KTlCu₂Br₃Cl [P1, #1] by DFT-PBEsol => vL (polycrystal) 1.925 km/s, speed of sound (shear waves, polycrystal) 0.959 km/s, Debye temperature from elastic constants 104.7 K
BaLa₂O₄ [Fd-3m, #227] by PET-OMat-S (machine-learned potential) => vL (polycrystal) 4.652 km/s, speed of sound (shear waves, polycrystal) 2.123 km/s, Debye temperature from elastic constants 258.6 K
Zr3Ti5N4 [Imm2] by DFT-PBEsol => vL (polycrystal) 7.764 km/s, speed of sound (shear waves, polycrystal) 4.393 km/s, Debye temperature from elastic constants 612.1 K
BaSi2 [P4332] by DFT-PBEsol => vL (polycrystal) 4.926 km/s, speed of sound (shear waves, polycrystal) 2.846 km/s, Debye temperature from elastic constants 323.3 K [expt.: BaSi2 (Pnma): longitudinal speed of sound 4.1 km/s (measured sound velocity), Debye temperature 260 K]